Simulation summary

[r2SCAN meta-GGA] LaGeBi2 (P4/mmm, no. 123): lattice constant a = 4.749 Å, lattice constant c = 5.029 Å, density = 9.217 g/cm³, mean distance to the nearest neighbour = 3.358 Å
[r2SCAN meta-GGA] iron monosilicide (FeSi) (P21/c, no. 14), uniaxially strained by +1.6% along [100]: lattice constant a = 4.401 Å, lattice constant b = 4.384 Å, lattice constant c = 5.151 Å, density = 6.398 g/cm³, mean distance to the nearest neighbour = 2.303 Å, shortest distance from Si to its first shell of neighbours = 2.303 Å; vs experimental value: unstrained FeSi (P213): density = 6.1 g/cm³ (300 K)
[r2SCAN meta-GGA] Ru2CoAl2 (I4/mmm): lattice constant a = 3.080 Å, lattice constant c = 14.03 Å, density = 7.863 g/cm³, mean distance to the nearest neighbour = 2.530 Å
[r2SCAN meta-GGA] LaCoH5 (Immm, no. 71), P = 6 GPa: lattice constant a = 3.737 Å, lattice constant b = 4.749 Å, lattice constant c = 6.537 Å, density = 5.809 g/cm³, mean distance to the nearest neighbour = 1.701 Å, shortest distance from H to its first shell of neighbours = 1.533 Å
[HSE06 hybrid DFT] BeMg2SeTe2 (Imm2, no. 44), (010) in-plane biaxial strain of +1.2%: lattice constant a = 4.216 Å, lattice constant b = 12.79 Å, lattice constant c = 6.128 Å, density = 3.936 g/cm³, mean distance to the nearest neighbour = 2.480 Å, shortest distance from Te to its first shell of neighbours = 2.440 Å
[r2SCAN meta-GGA] Al4NP2As (P3m1): lattice constant a = 3.722 Å, lattice constant c = 12.21 Å, density = 2.935 g/cm³, mean distance to the nearest neighbour = 2.201 Å
[DFT (PBEsol)] MnPd5As (P4/mmm, no. 123), (001) in-plane biaxial strain of -1% (remark: not the ground state): lattice constant a = 3.894 Å, lattice constant c = 6.945 Å, density = 10.44 g/cm³, mean distance to the nearest neighbour = 2.553 Å, shortest distance from Pd to its first shell of neighbours = 2.474 Å, longest distance from Pd to its first shell of neighbours = 3.052 Å
[HSE06+D3] BiNO2F6 (Cmmm, no. 65) (remark: doubtful: two programs disagree under rev-vdW-DF2): lattice constant a = 7.336 Å
[DFT (PBEsol)] CrFeNi6 (P4/mmm, no. 123): lattice constant a = 3.488 Å, lattice constant c = 6.981 Å, density = 8.994 g/cm³, mean distance to the nearest neighbour = 2.465 Å
[r2SCAN meta-GGA] CoNiAl3 (Imm2, no. 44), (100) in-plane biaxial strain of -1%: lattice constant a = 2.783 Å, lattice constant b = 3.614 Å, lattice constant c = 12.64 Å, density = 5.185 g/cm³, mean distance to the nearest neighbour = 2.381 Å, shortest distance from Co to its first shell of neighbours = 2.371 Å
[DFT (PBEsol)] SrCu2O3 (Pmmn, no. 59), (010) in-plane biaxial strain of +0.8%: lattice constant a = 3.953 Å, lattice constant b = 11.38 Å, lattice constant c = 3.527 Å, density = 5.498 g/cm³, mean distance to the nearest neighbour = 2.001 Å, shortest distance from O to its first shell of neighbours = 1.879 Å
[r2SCAN meta-GGA] barium hexafluoroiridate(IV) (BaIrF6) (R-3m, no. 166): lattice constant a = 7.486 Å, lattice constant c = 7.260 Å, density = 6.271 g/cm³, mean distance to the nearest neighbour = 2.057 Å
[HSE06 hybrid DFT] CsY2TlSe4 (P-6m2): lattice constant a = 4.201 Å, lattice constant c = 16.09 Å, density = 5.609 g/cm³, mean distance to the nearest neighbour = 3.028 Å
[r2SCAN meta-GGA] TiGeSi2O8 (Pm, no. 6): lattice constant a = 4.337 Å, lattice constant b = 2.787 Å, lattice constant c = 8.768 Å, density = 4.773 g/cm³, mean distance to the nearest neighbour = 1.820 Å, β of the conventional cell = 90.06 °
[DFT (PBEsol)] LaLu5N6 (C2/m, no. 12): lattice constant a = 5.889 Å, lattice constant b = 10.20 Å, lattice constant c = 5.877 Å, density = 10.96 g/cm³, mean distance to the nearest neighbour = 2.332 Å, β of the conventional cell = 109.5 °
[r2SCAN meta-GGA] Al4Se4TeS (Pmm2, no. 25), (100) in-plane biaxial strain of -1.5%: lattice constant a = 7.174 Å, lattice constant b = 7.032 Å, lattice constant c = 10.85 Å, density = 3.542 g/cm³, mean distance to the nearest neighbour = 2.362 Å, shortest distance from Al to its first shell of neighbours = 2.213 Å
[r2SCAN meta-GGA] Sc6Zn6SnPb2 (C2/m, no. 12), P = 6 GPa: lattice constant a = 7.755 Å, lattice constant b = 13.40 Å, lattice constant c = 5.326 Å, density = 7.196 g/cm³, mean distance to the nearest neighbour = 2.642 Å, shortest distance from Zn to its first shell of neighbours = 2.431 Å
[r2SCAN meta-GGA] FeBiO4 (I41/a), at 6 GPa: lattice constant a = 5.051 Å, lattice constant c = 10.96 Å, density = 7.807 g/cm³, mean distance to the nearest neighbour = 1.832 Å, shortest distance from Fe to its first shell of neighbours = 1.753 Å, longest distance from Fe to its first shell of neighbours = 1.753 Å
[r2SCAN meta-GGA] Ir3CuZn4 (Cmcm): lattice constant a = 6.016 Å, lattice constant b = 11.86 Å, lattice constant c = 6.005 Å, density = 13.97 g/cm³, mean distance to the nearest neighbour = 2.578 Å
[r2SCAN meta-GGA] Hf4N (Cmce), at 10 GPa: lattice constant a = 6.263 Å, lattice constant b = 10.99 Å, lattice constant c = 5.024 Å, density = 13.98 g/cm³, mean distance to the nearest neighbour = 2.188 Å, shortest distance from N to its first shell of neighbours = 2.181 Å
[HSE06 hybrid DFT] Mg2PN3 (Cmc21, no. 36), uniaxially strained by +1.2% along [010]: lattice constant a = 9.678 Å, lattice constant b = 5.709 Å, lattice constant c = 4.667 Å, density = 3.132 g/cm³, mean distance to the nearest neighbour = 1.776 Å, shortest distance from P to its first shell of neighbours = 1.613 Å; vs experimental value: Mg2PN3 (Cmc21): a = 9.759, b = 5.635, c = 4.743 Å (diffraction, on the paper's own axes)
[r2SCAN meta-GGA] ordered Hg0.4Zn0.6Te (I-4m2, no. 119), (001) in-plane biaxial strain of +1.5%: lattice constant a = 4.503 Å, lattice constant c = 31.14 Å, density = 6.497 g/cm³, mean distance to the nearest neighbour = 2.722 Å, shortest distance from Te to its first shell of neighbours = 2.673 Å, longest distance from Te to its first shell of neighbours = 2.834 Å
[r²SCAN+rVV10] Ge2Ga2Te5 (P-3m1, no. 164): lattice constant a = 4.084 Å, lattice constant c = 16.74 Å, density = 6.335 g/cm³, mean distance to the nearest neighbour = 2.815 Å
[DFT (PBE)] Ho4Mn4In7 (I4/mmm, no. 139): lattice constant a = 15.10 Å, lattice constant c = 5.973 Å
[r2SCAN meta-GGA] TaSbRh6 (P4/mmm, no. 123): lattice constant a = 3.894 Å, lattice constant c = 7.804 Å, density = 12.91 g/cm³, mean distance to the nearest neighbour = 2.720 Å, shortest distance from Rh to its first shell of neighbours = 2.709 Å, longest distance from Rh to its first shell of neighbours = 2.804 Å
[r2SCAN meta-GGA] Ba2CaRuSe6 (I4/m, no. 87), (001) in-plane biaxial strain of -1.2%: lattice constant a = 6.686 Å, lattice constant c = 12.15 Å, density = 5.439 g/cm³, mean distance to the nearest neighbour = 2.723 Å, shortest distance from Ca to its first shell of neighbours = 2.773 Å, longest distance from Ca to its first shell of neighbours = 2.773 Å
[r2SCAN meta-GGA] MgZn4O5 (Immm): lattice constant a = 3.016 Å, lattice constant b = 4.261 Å, lattice constant c = 15.07 Å, density = 6.276 g/cm³, mean distance to the nearest neighbour = 2.122 Å
[HSE06+D3] AgGaP2Se6 (P-31c, no. 163), (0001) in-plane biaxial strain of -0.5%: lattice constant a = 6.339 Å, lattice constant c = 13.68 Å, density = 4.974 g/cm³, mean distance to the nearest neighbour = 2.297 Å, shortest distance from Se to its first shell of neighbours = 2.187 Å, longest distance from Se to its first shell of neighbours = 2.187 Å; vs experimental value: unstrained AgGaP2Se6 (β, trigonal): density = 5.05 g/cm³ (calculated from lattice parameters, X-ray density); unstrained AgGaP2Se6 (P-31c): a = 6.375, c = 13.32 Å (diffraction)
[r2SCAN meta-GGA] Ir2Cu3Al3 (P3m1), +1% biaxial strain in the (0001) plane: lattice constant a = 4.205 Å, lattice constant c = 7.588 Å, density = 9.376 g/cm³, mean distance to the nearest neighbour = 2.472 Å, shortest distance from Ir to its first shell of neighbours = 2.428 Å, longest distance from Ir to its first shell of neighbours = 2.775 Å
[r2SCAN meta-GGA] Pb2CdZnSe4 (Pm, no. 6): lattice constant a = 6.607 Å, lattice constant b = 4.185 Å, lattice constant c = 9.153 Å, density = 5.959 g/cm³, mean distance to the nearest neighbour = 2.605 Å, β of the conventional cell = 91.38 °
[r2SCAN meta-GGA] MgBi2O6 (P42/mnm, no. 136), (001) in-plane biaxial strain of +2%: lattice constant a = 4.943 Å, lattice constant c = 9.658 Å, density = 7.575 g/cm³, mean distance to the nearest neighbour = 2.098 Å, shortest distance from Bi to its first shell of neighbours = 2.101 Å, longest distance from Bi to its first shell of neighbours = 2.147 Å; vs experimental value: unstrained MgBi2O6 (P42/mnm): a = 4.826, c = 9.719 Å (powder)
[r2SCAN meta-GGA] BaPtSi3 (I4mm, no. 107), (001) in-plane biaxial strain of -4.5%: lattice constant a = 4.223 Å, lattice constant c = 10.46 Å, density = 7.419 g/cm³, mean distance to the nearest neighbour = 2.592 Å, shortest distance from Pt to its first shell of neighbours = 2.412 Å, longest distance from Pt to its first shell of neighbours = 2.649 Å; vs experimental value: unstrained BaPtSi3 (BaNiSn3 type, I4mm): a = 4.409, c = 10.013 Å